DFT results

Crystal & Space group & System & Method & Remark & Highest zone-center phonon [cm-1] & observed \\
\hline
ordered CdSe$_{0.75}$Te$_{0.25}$ & P3m1 & ε_[0001] = -3%, uniaxial & bond-order (force field) & without LO-TO splitting & 224 & - \\
tetragonal TiH$_2$ & - & - & GGA-PBE & without LO-TO splitting & 1351 & - \\
WMoSe4 & - & sheet, +1.6% uniaxial strain along a shortest lattice vector & GFN1-xTB (tight binding) & without LO-TO splitting & 306 & - \\
fluorite-type CoSi2 & Fm-3m & -3% biaxial strain in the (001) plane & GGA-PBEsol & without LO-TO splitting & 380 & - \\
w-BN & - & - & PW91 & without LO-TO splitting & 1122 & BN (hexagonal, P63/mmc): highest zone-centre phonon = 1370 cm⁻¹ (Lorentz oscillator parameters from literature infrared data) \\
Au$_3$Cu$_3$Sn$_2$ & Amm2 & - & PET-OMat-S (machine-learned potential) & without LO-TO splitting & 172 & - \\
CaCl2-type CaBr2 & Pnnm & +0.5% uniaxial strain along [010] & GGA-PBEsol & without LO-TO splitting & 211 & - \\
hexagonal La$_2$O$_3$ & - & - & revPBE & without LO-TO splitting & 419 & highest zone-centre phonon = 408 cm⁻¹ (single crystal, Raman spectroscopy) \\
ordered Ba$_{0.5}$Sr$_{0.5}$HfAg$_2$Bi$_2$ & R3m & - & PET-OMat-S (machine-learned potential) & without LO-TO splitting & 143 & - \\
B3 ZnO & - & +2% biaxial (111) strain at constant perpendicular cell length & PBEsol+D3(BJ) & without LO-TO splitting & 394 & ZnO (P63mc): highest zone-centre phonon = 552 cm⁻¹ (the silent B1 mode, at 10 K, by inelastic neutron scattering, on a single crystal) \\
ordered PbZr$_{0.5}$Ti$_{0.5}$O$_3$ & I4mm & - & LDA & without LO-TO splitting & 822 & - \\
YSc$_3$InN$_5$ & R3m & - & PET-OMat-S (machine-learned potential) & without LO-TO splitting & 607 & - \\